compound  space group  system  functional  remark  result  observed
Sn₃Mg₂S₅  R-3m, no. 166  -  PET-OMat-S (machine-learned potential)  -  formation energy per atom -0.78 eV per atom  -
ScLa₅O₉  Cm, no. 8  -  PBEsol  -  mean atomic volume 15.5 Å3/atom  -
ordered In₀.₂Ga₀.₄Al₀.₄Sb  I-4m2, no. 119  -  PET-OMat-S (machine-learned potential)  -  elastic constant C44 32.97 GPa; Poisson's ratio from the Hill-averaged bulk and shear moduli 0.258; Vickers hardness HV from an empirical formula 3.790 GPa; longitudinal sound velocity vl (polycrystalline) 3.977 km/s; shear sound speed (polycrystalline) 2.273 km/s; Debye temperature ΘD from the average sound velocity 238.5 K  -
ordered NbSe₀.₇₅S₁.₂₅  Cm, no. 8  -  HSE06+D3(BJ)  -  DOS within ~0.4 eV of EF 0.398 states/eV per atom  -
Pt₃Co  Pm-3m, no. 221  sheared by +1.2% between the [110] and [001] axes  MEAM (force field)  -  lowest zone-centre optic mode frequency (negative when imaginary) 123.1 cm^-1  -
nickel orthosilicate  Fd-3m, no. 227  +3% biaxial strain parallel to (111)  HSE06  -  net magnetic moment μ 0.57 μB per atom  -
Pt₃ZrSi₂  P6/mmm, no. 191  using the ZrCo₃Si₂ cell parameters  PET-OMat-S (machine-learned potential)  -  lowest zone-centre optic mode frequency (negative when imaginary) -77.62 cm^-1  -
cadmium orthogermanate  I-42m, no. 121  -  PBEsol  -  elastic constant C13 63.28 GPa; elastic constant C33 63.02 GPa; elastic constant C44 21.35 GPa; Poisson's ratio from the Hill-averaged bulk and shear moduli 0.389; longitudinal sound velocity vl (polycrystalline) 4.144 km/s; shear sound speed (polycrystalline) 1.764 km/s  -
Zn₂Y₃Si  P4/mmm, no. 123  -  SevenNet-0 (machine-learned potential)  -  elastic constant C44 25.98 GPa; Poisson's ratio from the Hill-averaged bulk and shear moduli 0.365; longitudinal sound velocity vl (polycrystalline) 4.314 km/s; shear sound speed (polycrystalline) 1.991 km/s; Debye temperature ΘD from the average sound velocity 236.6 K  -
Co₄Sb₃AsS₄  P1, no. 1  -  MS1  -  average electron effective mass 2.34 m_0  -
InTa₃B  Pm-3m, no. 221  -  optB88-vdW  -  formation energy per atom 0.05 eV per atom  -
ordered Cs₁.₅K₀.₅PtH₂  P-4m2, no. 115  -  r2SCAN  -  average electron effective mass 0.75 m_0  -
PdRu₄Si₅  P4/mmm, no. 123  -  vdW-DF-C09  -  DOS within ~0.2 eV of EF 0.203 states/eV per atom  -
InB₂As₂Sb  Imm2, no. 44  -  PBEsol  -  mean atomic volume 18.5 Å3/atom  -
AlGaInN₃  P3m1, no. 156  pressurized to 2.5 GPa  HSE06  -  computed minimum direct band gap 2.000 eV  -
Al₂GaInN₃As  Cm, no. 8  -  PBEsol  -  mean atomic volume 14.2 Å3/atom  -
ordered Mg₀.₂₅Cd₀.₇₅S₀.₅Se₀.₅  R3m, no. 160  -  HSE06  -  ρ 4.569 g/cm3; mean distance to the closest neighbouring atom 2.549 angstrom; cell length a 4.220 angstrom; c-axis length 41.26 angstrom; average distance from the Mg site to its first coordination shell 2.446 angstrom  -
MnBa₂TeO₆  Fm-3m, no. 225  -  PBE0  not the ground state  lowest zone-centre optic mode frequency (negative when imaginary) 101.9 cm^-1  -
AlIn₂Sb₃  Cm, no. 8  -  r2SCAN  -  mean bond length at the In site for 4-fold coordination 2.819 angstrom  -
Al₂NP  Pmc2₁, no. 26  -  PET-OMAD-S (machine-learned potential)  -  G_Hill 63.15 GPa; isotropic Young's modulus in the Voigt–Reuss–Hill (VRH) scheme 162.0 GPa; Poisson's ratio from the Hill-averaged bulk and shear moduli 0.283; Vickers hardness HV from an empirical formula 9.535 GPa; longitudinal sound velocity vl (polycrystalline) 8.646 km/s; shear sound speed (polycrystalline) 4.758 km/s  -
V₂TaC₃  P-6m2, no. 187  -  PBEsol  -  mean atomic volume 9.9 Å3/atom  -
ZrLaBa₂O₆  C2/m, no. 12  uniaxial ε_[010] = -2.4%, ε⊥ = 0  v2-sregTM  -  DOS within ~0.2 eV of EF 1.015 states/eV per atom  -
ZnNb₄SiC₂  P-6m2, no. 187  using the Nb₄ZnAlC₂ cell parameters  HSE06  -  computed Eg 0.00 eV  -
Zn₄YCd  P6/mmm, no. 191  -  HSE06  -  mean atomic volume 18.8 Å3/atom  -
BiScS₂  C2/c, no. 15  -  LAK  doubtful: it includes the strain energy of another functional's geometry  formation energy per atom -1.44 eV per atom  -
ordered Ta₁.₅Nb₂.₅Pt  Amm2, no. 38  -  r2SCAN  -  ρ 13.33 g/cm3; mean distance to the closest neighbouring atom 2.776 angstrom; cell length a 3.531 angstrom; unit-cell parameter b 4.382 angstrom; c-axis length 22.50 angstrom; mean bond length at the Ta site for 14-fold coordination 3.047 angstrom  -
magnesium niobate  C2/m, no. 12  -  MS0  -  computed Eg 4.46 eV  MgNb2O6 (Pbcn): optical gap 4.2 eV (single crystal, 15 K, optical absorption edge)
ordered Sc₀.₂₅In₀.₂₅Al₀.₅N  P2/m, no. 10  -  PET-MAD-S 1.6 (machine-learned potential)  -  G_Hill 155.5 GPa; isotropic Young's modulus in the Voigt–Reuss–Hill (VRH) scheme 379.7 GPa; Poisson's ratio from the Hill-averaged bulk and shear moduli 0.221; longitudinal sound velocity vl (polycrystalline) 8.820 km/s; shear sound speed (polycrystalline) 5.280 km/s; Debye temperature ΘD from the average sound velocity 806.3 K  -
mercury(II) cyanamide  P2₁/c, no. 14  -3% biaxial strain parallel to (010)  rVV10  without LO-TO splitting  maximum zone-center phonon frequency (no LO-TO splitting) 2015 cm^-1  -
rock-salt indium monoselenide  Fm-3m, no. 225  +2.25% biaxial strain parallel to (001)  PET-OMAD-S (machine-learned potential)  -  mean atomic volume 25.2 Å3/atom  -
Ru₂ZrGe  P4/mmm, no. 123  -  PBEsol  -  elastic constant C44 91.91 GPa; Poisson's ratio from the Hill-averaged bulk and shear moduli 0.325; longitudinal sound velocity vl (polycrystalline) 5.797 km/s; shear sound speed (polycrystalline) 2.955 km/s; Debye temperature ΘD from the average sound velocity 399.9 K  -
ScMgNO  Pmma, no. 51  -  SevenNet-0 (machine-learned potential)  -  bulk modulus B0 135 GPa  -